When tetragonal bismuth oxychloride (r2SCAN+rVV10 optimized structure) is calculated with PBEsol-1/2, the calculated least direct gap is 4.80 eV. In the lab, it shows a smallest direct gap of 3.5 eV (298 K, optical absorption).
We ran HSE06+D3 on monoclinic SrHI3O9 (P2_1/c) and found that its calculated least direct gap is 4.68 eV.
We ran HLE17 on monoclinic InSb2S4Cl (C2/m) (r2SCAN+rVV10 optimized structure) and found that its calculated least direct gap is 2.05 eV. As measured, it has a band gap of 1.8 eV (UV-vis diffuse reflectance).
We ran vdW-DF-cx on Tl2Hg3S4 (C2/c) and found that its calculated least direct gap is 1.60 eV.
We ran r²SCAN0 on BeI2 (I41/acd) and found that its calculated least direct gap is 6.12 eV.
We ran DD-RSH-CAM on h-terbium indate (geometry optimized with r2SCAN) (remark: 4f levels left out) and found that its calculated least direct gap is 5.00 eV.
We ran r²SCANh on monoclinic phosphoric acid (P2_1/c) and found that its calculated least direct gap is 7.66 eV.
We ran DFT-PBE on tetragonal BaMn2Sb2 (I4/mmm) and found that its calculated least direct gap is 0.36 eV. As measured, it has a band gap of 0.41 eV (tetragonal ThCr2Si2-type, four-probe electrical resistivity).
When alpha-magnesium orthosilicate (geometry optimized with r2SCAN) is calculated with CAM-B3LYP, the calculated least direct gap is 10.03 eV. In experiments on it, the band gap is 8.7 eV (forsterite, 300 K, normal-incidence specular reflectance).
We ran G₀W₀@r²SCAN, plus r²SCAN's shift by spin-orbit coupling on trigonal palladium thiophosphate (P-3m1) (r2SCAN+rVV10 optimized structure) and found that its calculated least direct gap is 2.72 eV.
We ran an optimally tuned hybrid on tetragonal Nd4InSbS9 (P4_32_12) (geometry optimized with r2SCAN) (remark: 4f levels left out) and found that its calculated least direct gap is 3.45 eV.
When orthorhombic CsCu2I3 (Cmcm) is calculated with HSE06+D3, the calculated least direct gap is 3.33 eV.